At the HSE06 level, CoAu3 [Pm-3m] (on the lattice of CoPt3) (remark: doubtful: the run may have ended in a false, metastable or unconverged electronic or spin state) shows a density of states N(E) averaged over approximately E_F ± 0.2 eV of 0.508 states/eV per atom, a spin polarization around the Fermi energy of -53.36 %, a VRH shear modulus G of 1.14 GPa, an E_Hill of 3.43 GPa, a c11 of 272.5 GPa and a c12 of 269.9 GPa.
According to r²SCAN+rVV10, ordered Sn0.5Si1.5O3 [#146] has a c33 of 50.39 GPa, a c44 of 6.05 GPa and a Poisson's ratio (Hill) of 0.293.
According to LDA, Mn2CoGe [#123] (+3% biaxial strain in the (001) plane, other dimensions held) has a calculated energy gap of 0.0 eV.
According to HSE06, NaCrHfTe4 [#8] (spins alternating (110) planes) has a net spin moment of 0.0 μ_B/atom.
According to r²SCAN, Nb4TiC3 [#194] has a density of states N(E) averaged over approximately E_F ± 0.4 eV of 0.628 states/eV per atom.
At the r²SCAN+D3(BJ) level, In5SbTe9 [P31m] shows an a of 7.353 Å, a c lattice constant of 10.29 Å, a theoretical density of 6.356 g cm⁻³ and a mean nearest-neighbour (NN) spacing of 2.903 Å.
At the EAM (force field) level, Ti5Pd [#123] (+1.6% uniaxial strain along [001]) shows a strain energy E_s of 0.634 meV/atom and a longitudinal stress in uniaxial tension (+) or compression (−) of 0.725 GPa.
According to SevenNet-l3i5+D3(BJ) (machine-learned potential), Se2Br [#12] (remark: doubtful: it relaxed to a cell whose proportions differ from the given one's by over 8%) has a VRH shear modulus G of 7.33 GPa, an E_Hill of 20.28 GPa and a Poisson's ratio (Hill) of 0.384.
At the PBEsol level, ordered In0.75Ga0.25As0.25Sb0.75 [#160] (+1.6% biaxial strain in the (10-10) plane) shows an a of 4.442 Å, a c lattice constant of 44.51 Å, a theoretical density of 5.520 g cm⁻³, a mean nearest-neighbour (NN) spacing of 2.705 Å, a d_min(As–first shell) of 2.659 Å and a longest As–neighbour distance in the first coordination sphere of 2.718 Å.
According to r²SCAN, PdF3 [R-3c] (+3.6% biaxial strain in the (10-10) plane) has a theoretical density of 5.026 g cm⁻³, a mean nearest-neighbour (NN) spacing of 2.012 Å, a d_min(Pd–first shell) of 2.011 Å, a longest Pd–neighbour distance in the first coordination sphere of 2.031 Å and an ε_zz (z normal to the (10-10) plane) of -3.647 %.
At the r²SCAN level, K2SnBrI3 [#107] shows a conduction-band effective mass of 0.17 mₑ.
At the PET-OMat-S (machine-learned potential) level, Zr2AuNiCu2In2 [#115] shows a c44 of 67.87 GPa, a Poisson's ratio (Hill) of 0.336, a longitudinal wave speed c_L in a polycrystal of 4.338 km/s, a S-wave velocity of the polycrystalline material of 2.154 km/s and a Debye temperature (elastic) of 278.7 K.
According to GW (G0W0@r²SCAN), chalcopyrite ZnSiP2 [I-42d] (-1.6% biaxial strain in the (110) plane) has a calculated energy gap of 1.9 eV. Experimentally, unstrained ZnSiP2 (I-42d) has a band gap of 2.13 eV (77 K, pseudodirect or indirect, weak, E perpendicular to c, possibly defect-related, absorption).
At the r²SCAN+rVV10 level, C32H34N2O2S2 [#2] (at 1.5 GPa) shows a cell volume per atom of 8 A^3/atom. Experiment gives C32H34N2O2S2 (P-1) at ambient pressure a volume of 9.44 Å³/atom (173 K, diffraction).
According to PET-OMat-S (machine-learned potential), Zr4NiIrGe2Si2 [Cm] has a bulk modulus B_0 of 151 GPa.
According to r²SCAN, Li2MgNi3H9 [P-3m1] (-1.5% biaxial strain in the (0001) plane) has an a of 4.525 Å, a c lattice constant of 5.690 Å, a theoretical density of 3.677 g cm⁻³, a mean nearest-neighbour (NN) spacing of 1.734 Å, a d_min(Li–first shell) of 2.205 Å and a longest Li–neighbour distance in the first coordination sphere of 2.398 Å.
At the EV93 level, La3In2Ge4 [C2/m] shows a calculated energy gap of 0.0 eV.
According to PBEsol+DMFT, CoAl2 [#70] (on the lattice of CoCd2) has a largest long-lived d-shell local moment in the paramagnetic state of 0.459 Bohr magnetons, a maximum equal-time d-shell moment of 1.463 Bohr magnetons and a quasiparticle mass renormalisation of 1.804.
At the PBEsol level, Cr2NiAu [#123] (-1.2% uniaxial strain along [110]) shows a density of states N(E) averaged over approximately E_F ± 0.4 eV of 1.046 states/eV per atom, a largest local magnetic moment (spin contribution) of 2.029 Bohr magnetons, a strain energy E_s of 1.878 meV/atom and a longitudinal stress in uniaxial tension (+) or compression (−) of -3.858 GPa.
According to PET-MAD-S 1.6 (machine-learned potential), Ag3PtGa3Ge2 [#189] has a formation energy per atom of 0.0 eV/atom.
At the r²SCAN+D3(BJ) level, C8H20Cu2I2N4S4 [#2] (at 2 GPa) shows an a of 7.073 Å, a lattice constant b of 7.587 Å, a c lattice constant of 8.940 Å, a theoretical density of 2.614 g cm⁻³, a mean nearest-neighbour (NN) spacing of 1.278 Å and a d_min(I–first shell) of 2.523 Å. As measured, C8H20Cu2I2N4S4 (P-1) has a = 7.429, b = 8.076, c = 9.614 Å (single crystal, 296 K, single-crystal X-ray diffraction, on the paper's own axes).
At the HSE06 level, MgPb3TeS2Se [#1] (at 1 GPa) shows a conduction-band effective mass of 0.26 mₑ.
According to HSE06, CaCrF6 [#148] (remark: doubtful: it relaxed to a cell whose proportions differ from the given one's by over 8%) has a cell volume per atom of 16 A^3/atom. When it is measured, the volume is 14.54 Å³/atom (diffraction).
According to r²SCAN, Au3Cu [Pm-3m] (remark: doubtful) has a density of states N(E) averaged over approximately E_F ± 0.2 eV of 0.320 states/eV per atom.